Computed values

| Compound | Symmetry | Case | lab value | Method | Result |
|---|---|---|---|---|---|
| In$_3$As$_2$Sb | P3m1, No. 156 | shear strain of +3.6% between the [1$\bar{1}$00] and [0001] directions | - | PBEsol | total energy per atom referenced to zero strain 2.362 meV/atom; shear stress τ 0.693 GPa |
| PdFe$_2$Co | P$\bar{6}$m2, No. 187 | at the lattice parameters of MnFe$_2$Co | - | revTPSS | density of electronic states g(E) within roughly 0.2 eV on either side of the Fermi level 1.101 states/eV per atom; Fermi velocity averaged over the Fermi surface 2.506 10⁵ m/s; spin polarization P close to the Fermi level -20.57 %; largest atomic spin magnetic moment 2.411 μB |
| ZrCd2 | P63/mmc | - | - | optB88-vdW | volume per atom 21.0 Å³/atom |
| hexagonal trilithium antimonide | - | - | volume = 19.88 Å³/atom (diffraction) | PET-OMAD-S (machine-learned potential) | volume per atom 19.2 Å³/atom |
| ordered ZnS$_{0.6}$Se$_{0.4}$ | R3m, No. 160 | - | - | LDA | formation energy per atom -0.75 eV per atom |
| silicon(IV) oxide (SiO$_2$) | I4/mmm, No. 139 | at 6 GPa | SiO2 (P3221) at ambient pressure: volume = 12.54 Å³/atom (diffraction) | non-SCC DFTB (tight binding) | volume per atom 16.0 Å³/atom |
| AuYTe$_2$ | P3m1, No. 156 | at the lattice parameters of AuBiTe$_2$ | - | r2SCAN | calculated E$_g$^dir 0.416 eV |
| LaBiAl$_2$O$_6$ | I$\bar{4}$2m, No. 121 | - | - | WC | calculated E$_g$^dir 2.493 eV |
| Ba$_3$CaMg$_2$B$_3$O$_9$F$_3$ | R3, No. 146 | - | - | PBE+D3 | m$_h$* (harmonic average over directions) 4.727 m_e |
| chalcopyrite zinc silicon diarsenide | - | biaxially strained by -1% in the (100) plane | - | PBEsol | average electron effective mass 0.34 m_e |
| Fe$_5$Co$_4$Ni | Cmmm, No. 65 | biaxially strained by +2.4% in the (001) plane | - | RPBE | calculated VBM–CBM gap 0.00 eV |
| ordered MoSSe$_{0.25}$Te$_{0.75}$ | Pm, No. 6 | biaxially strained by +1% in the (001) plane | - | r²SCAN+D3(BJ) | average electron effective mass 0.69 m_e |